r2SCAN run on Fe-Ni-Pd compound FeNi2Pd (P4/mmm, no. 123) finished: theoretical density = 9.60 g/cm3, E_hull (compound itself excluded from the hull) = 43 meV/atom, E_coh = 4.60 eV atom⁻¹, density of states at the Fermi level = 0.65 per eV per atom
a photodiode's simulation (drift-diffusion, with HSE06's gap and AMSET on r2SCAN's bands) run on zircon-type yttrium arsenate (I4_1/amd, no. 141), wavelength: 193, thickness: 1000, diameter: 30, bias: 2, gap: HSE06, bands: semilocal finished: photodiode 3 dB bandwidth = 1.48 GHz, QE at 193 nm = 1 %, η × f_3dB = 0.02 GHz, photodiode saturation current density = 606.5 A/cm²
Boltzmann equation in r2SCAN, with Cr's mass set to 69.7 run on chromium rhodium oxide (CrRh3O6) (R3, no. 146), temperature: 300, mass of: Cr, mass: 69.7 (remark: without scattering by spins) finished: phonon thermal conductivity along the b axis at T = 300 K from r²SCAN Boltzmann transport calculations with the mass of one atomic species modified = 54.95 W/mK, c-axis lattice thermal conductivity at 300 K from the Boltzmann transport equation in r2SCAN with the atomic mass of one element altered = 58.84 W/mK
strained cells' stresses (r2SCAN) run on zinc gold indium telluride (Zn2AuInTe4) (Pmn2_1, no. 31) finished: longitudinal elastic constant supplied to AMSET = 76 GPa
r2SCAN+U run on barium yttrium cobalt oxide (Ba2YCoO5) (P2_1/c, no. 14) finished: shear modulus of elasticity = 40 GPa, Young's modulus E = 104 GPa
r2SCAN run on indium selenide (In4Se5) (P-3m1, no. 164) finished: cell volume per atom = 25.9 Å³/atom
r2SCAN+rVV10, for the best-conducting or the mean polarisation run on sodium tungsten oxide (Na3W2O7) (P2_1/c, no. 14) finished: energy of the lowest-lying plasmon mode for the most conducting or the mean polarization = 1.76 eV
r2SCAN run on Sc7Se6Te8Y6 (R-3, no. 148) finished: formation energy = -1.63 eV atom⁻¹
an independent-particle absorption spectrum (r2SCAN, shifted to HSE06's gap) run on ordered Sn0.75Ge0.25S (R3, no. 146), gap: HSE06, wavelength: 1000, thickness: 500 finished: calculated absorption onset offset E_onset − E_g = 0.12 eV, refractive index at a wavelength of 1000 nm = 3.38, Δn at 1000 nm = 0.038
r2SCAN run on lithium chromium oxide (Li2CrO3) (C2/m, no. 12) finished: theoretical density = 3.84 g/cm3, E_hull (compound itself excluded from the hull) = 33 meV/atom, E_coh = 4.77 eV atom⁻¹
r2SCAN+rVV10 run on SeTe3 (C2/m, no. 12), (20-3) facet finished: work function = 5.01 eV
r2SCAN run on SrPbLa2Ga2O8 (P21), (001) surface finished: specific surface energy = 1.02 J/m²
r2SCAN run on magnesium titanium nitride (MgTiN2) (R-3m, no. 166) finished: theoretical density = 4.26 g/cm3, E_hull (compound itself excluded from the hull) = -119 meV/atom, E_coh = 5.56 eV atom⁻¹
HSE06 run on silver zinc tin sulfide (C222_1, no. 20) finished: calculated energy gap = 1.78 eV
r2SCAN run on scandium zirconium nitride (ScZr3N4) (Pm-3m, no. 221) finished: line resistivity at 8 nm linewidth and 300 K (square cross-section, r2SCAN) = 20.2 μΩ cm
r2SCAN+rVV10 run on GeO8TiZr2 (I-4, no. 82) finished: formation energy = -3.24 eV atom⁻¹
HSE06 run on As7GeSi8 (P-3m1, no. 164) finished: calculated direct band gap = 2.06 eV
r2SCAN run on platinum tin oxide (PtSnO4) (I4_1md, no. 109), (100) facet finished: work function = 6.87 eV
r2SCAN run on half-Heusler TiNiSn (F-43m) finished: phononic thermal conductivity κ_ph parallel to the crystallographic a axis at 300 K from the BTE at the r2SCAN level = 17.69 W/mK, κ_lat,b (300 K, BTE, r2SCAN) = 17.69 W/mK, phonon thermal conductivity along the c axis at 300 K from r2SCAN Boltzmann transport calculations = 17.69 W/mK, phonon mean free path at 50% cumulative lattice thermal conductivity at 300 K (BTE, r2SCAN) = 103.0 nm, mean κ_lat at 300 K with no phonon–isotope scattering (r2SCAN phonon BTE) = 18.70 W/mK, fractional four-phonon contribution to the inverse lifetime of heat-carrying phonons at 300 K from Boltzmann transport theory at the r2SCAN level = 3.2 % [observed: thermal conductivity = 9.3 W/(m K) (300 K), thermal conductivity = 8 W/(m K) (half-Heusler, 298 K, total, approximate, steady state)]
r2SCAN, without spin-orbit coupling, averaged at 300 K run on Zn4In2As3I5 (Pmm2) finished: mean hole effective mass m_h* = 0.23 mₑ
r2SCANh run on Ti4Ta2O13 (C2/c) finished: calculated energy gap = 3.82 eV
r2SCAN run on calcium telluride (CaTe2) (Pa-3, no. 205) finished: formation energy = -1.21 eV atom⁻¹
anisotropic Eliashberg theory in r2SCAN run on ZrNbC2 (R-3m), spin-orbit: if heavy finished: anisotropic Migdal–Eliashberg critical temperature T_c (r²SCAN, SOC-corrected where applicable) = 6.8 K
r2SCAN+rVV10 run on Sc8Sb7Te (Fm-3m) finished: formation energy = -1.17 eV atom⁻¹
r2SCAN+rVV10 run on ordered W0.5Mo0.5S2 (R-3m, no. 166), temperature: 300 finished: mean κ_lat at 300 K with no phonon–isotope scattering (r2SCAN phonon BTE) = 128.15 W/mK, fractional four-phonon contribution to the inverse lifetime of heat-carrying phonons at 300 K from Boltzmann transport theory at the r2SCAN level = 3.7 %, phonon mean free path at 50% cumulative lattice thermal conductivity at 300 K (BTE, r2SCAN) = 292.5 nm
HSE06+D3 run on AlHS (R3m, no. 160) (remark: with a line 89% as strong at 509 cm⁻¹) finished: wavenumber of the most intense infrared band calculated with HSE06 = 401 cm^-1
AMSET (on r2SCAN's bands) run on zinc-blende CdSe (F-43m), wavelength: 630, thickness: 500, diameter: 5, bias: 0, gap: HSE06, bands: semilocal, shift: 0.39 (remark: with an input set by hand) finished: photodiode electron mobility μ_n = 553.7 cm²/Vs, mobility μ_p of holes in the photodiode material = 30.0 cm²/Vs
r2SCAN run on lead bismuth telluride (PbBiTe2) (R-3m, no. 166) finished: cell volume per atom = 33.9 Å³/atom
r2SCAN+rVV10, harmonic run on zinc-blende GaP (F-43m) finished: lowest Γ-point optical phonon frequency (r2SCAN, negative if imaginary) = 363 cm^-1, largest vibrational wavenumber at the Brillouin-zone centre (r2SCAN, LO shift omitted) = 363 cm^-1, r2SCAN frequency of the softest cell-doubling mode (imaginary shown as negative) = 83 cm^-1, frequency of the most unstable phonon mode from r2SCAN (negative, or 0 if all modes are stable) = 0 cm^-1, maximum phonon frequency (r2SCAN) = 400 cm^-1, mode-averaged phonon frequency ω_avg from the r2SCAN meta-GGA = 253 cm^-1 [observed: highest zone-centre phonon = 367 cm⁻¹ (zinc blende, Raman spectroscopy)]
r2SCAN run on STO (Ima2, no. 46), (010) facet finished: specific surface energy = 1.17 J/m²
r2SCAN, with independent particles run on ruthenium ditelluride (Pa-3, no. 205), gap: own, wavelength: 365, period: 100, width: 30, height: 150 finished: Re(ñ) of the film at 365 nm = 4.17, thin-film extinction coefficient (k) at λ = 365 nm = 2.80
r2SCAN run on mercury tin arsenide (HgSnAs2) (I-42d, no. 122) finished: theoretical density = 6.81 g/cm3, E_hull (compound itself excluded from the hull) = -5 meV/atom, density of states at the Fermi level = 0.01 per eV per atom